AlCu3 (space group P-6m2), on the lattice of NiCu3 by PBEsol -> phonon-limited resistivity at 300 K 3 μΩ cm
lanthanum rhodium silicide LaRhSi₃ (space group I4mm, tetragonal) by PBEsol -> phonon-limited resistivity at 300 K 28 μΩ cm
intermetallic MoPt (space group Pmma, orthorhombic), +1.5% equibiaxial strain in (010) by PBEsol -> phonon-limited resistivity at 300 K 21 μΩ cm
B2 RuAl by r²SCAN -> phonon-limited resistivity at 300 K 7 μΩ cm; vs expt.: resistivity = 14.3 μΩ cm (polycrystal, 300 K, van der Pauw)
Ti (space group Fm-3m, cubic) by r²SCAN -> phonon-limited resistivity at 300 K 40 μΩ cm; vs expt.: Ti (P63/mmc): resistivity = 42 μΩ cm (293 K, handbook value)
nickel silicide NiSi₂ (space group Fm-3m, cubic) by r²SCAN -> phonon-limited resistivity at 300 K 12 μΩ cm; vs expt.: resistivity = 50 μΩ cm
intermetallic TiMo₂Al (space group P4/mmm, tetragonal) by PBEsol -> phonon-limited resistivity at 300 K 21 μΩ cm
TaSi3C4 (space group P3m1) by PBEsol (remark: doubtful) -> phonon-limited resistivity at 300 K 227 μΩ cm
AlB2-type TiB₂ (space group P6/mmm, hexagonal), under uniaxial strain of +2.4% in the [1-100] direction by r²SCAN -> phonon-limited resistivity at 300 K 7 μΩ cm; vs expt.: unstrained TiB2 (P6/mmm): resistivity = 7 μΩ cm
D022 TaAl₃, -3.6% equibiaxial strain in (110) by r²SCAN (remark: doubtful) -> phonon-limited resistivity at 300 K 21 μΩ cm; vs expt.: unstrained TaAl3 (I4/mmm): resistivity = 141.9 μΩ cm
WC-type NbN, +1% equibiaxial strain in (11-20) by PBEsol (remark: doubtful) -> phonon-limited resistivity at 300 K 33 μΩ cm; vs expt.: unstrained NbN (phase not stated): resistivity = 78 μΩ cm
rock-salt TaC (space group Fm-3m) by PBEsol -> phonon-limited resistivity at 300 K 15 μΩ cm; vs expt.: resistivity = 25 μΩ cm (295 K, handbook value)
intermetallic W₂Nb (space group I4/mmm, tetragonal) by PBEsol -> phonon-limited resistivity at 300 K 3 μΩ cm
W₂NbCN₂ (space group P3m1, trigonal) by r²SCAN -> phonon-limited resistivity at 300 K 33 μΩ cm
vanadium boride VB (space group Cmcm, orthorhombic), at the lattice parameters of NiB by PBEsol -> phonon-limited resistivity at 300 K 8 μΩ cm; vs expt.: unstrained VB (CrB type, Cmcm): resistivity = 35 μΩ cm
hexagonal close-packed Y by r²SCAN -> phonon-limited resistivity at 300 K 60 μΩ cm; vs expt.: resistivity = 57 μΩ cm (hcp, 293 K)
niobium carbide Nb₂C (space group P-3m1, trigonal) by r²SCAN -> phonon-limited resistivity at 300 K 23 μΩ cm; vs expt.: Nb2C (hcp, P63/mmc): resistivity = 65 μΩ cm (298 K)
D022 TiAl3 (space group I4/mmm) by PBEsol -> phonon-limited resistivity at 300 K 10 μΩ cm; vs expt.: TiAl3 (I4/mmm): resistivity = 20 μΩ cm (film, approximate value)
fcc Au by r²SCAN -> phonon-limited resistivity at 300 K 3 μΩ cm; vs expt.: resistivity = 2.35 μΩ cm (fcc, 293 K)
B2 CuPd by PBEsol (remark: doubtful) -> phonon-limited resistivity at 300 K 4 μΩ cm; vs expt.: resistivity = 5.48 μΩ cm (polycrystal, 295 K, resistometry)
cubic YSn₃ by r²SCAN -> phonon-limited resistivity at 300 K 27 μΩ cm
rock-salt ScS (space group Fm-3m, cubic), +1% equibiaxial strain in (111) by r²SCAN -> phonon-limited resistivity at 300 K 38 μΩ cm; vs expt.: unstrained ScS (Fm-3m): resistivity = 20 μΩ cm (300 K)
β-CoAl, -1% equibiaxial strain in (001) by PBEsol -> phonon-limited resistivity at 300 K 4 μΩ cm; vs expt.: unstrained CoAl (Pm-3m): resistivity = 16.6 μΩ cm
Ti₂InC MAX phase, external pressure of 2.5 GPa by PBEsol -> phonon-limited resistivity at 300 K 11 μΩ cm; vs expt.: Ti2InC (P63/mmc) at ambient pressure: resistivity = 20 μΩ cm (polycrystal, 295 K)
hexagonal close-packed Zr by r²SCAN -> phonon-limited resistivity at 300 K 42 μΩ cm; vs expt.: resistivity = 40 μΩ cm (α hcp)
NaTl-type LiZn (space group Fd-3m) by PBEsol -> phonon-limited resistivity at 300 K 7 μΩ cm
scandium arsenide ScAs (space group Fm-3m, cubic), at the lattice parameters of ScP by r²SCAN -> phonon-limited resistivity at 300 K 12 μΩ cm; vs expt.: unstrained ScAs (Fm-3m): resistivity = 219 μΩ cm (powder, 300 K, four-lead)
ε-ZrH₂, under uniaxial strain of -2.4% in the [100] direction by PBEsol -> phonon-limited resistivity at 300 K 17 μΩ cm
ZrW2 (space group Fd-3m), +1% biaxial strain in the (110) plane by PBEsol -> phonon-limited resistivity at 300 K 12 μΩ cm
ZrTiC (space group R3m) by PBEsol -> phonon-limited resistivity at 300 K 23 μΩ cm
C15 ZrZn2 (space group Fd-3m) by r²SCAN (remark: doubtful) -> phonon-limited resistivity at 300 K 89 μΩ cm
L11 NiCu by PBEsol -> phonon-limited resistivity at 300 K 3 μΩ cm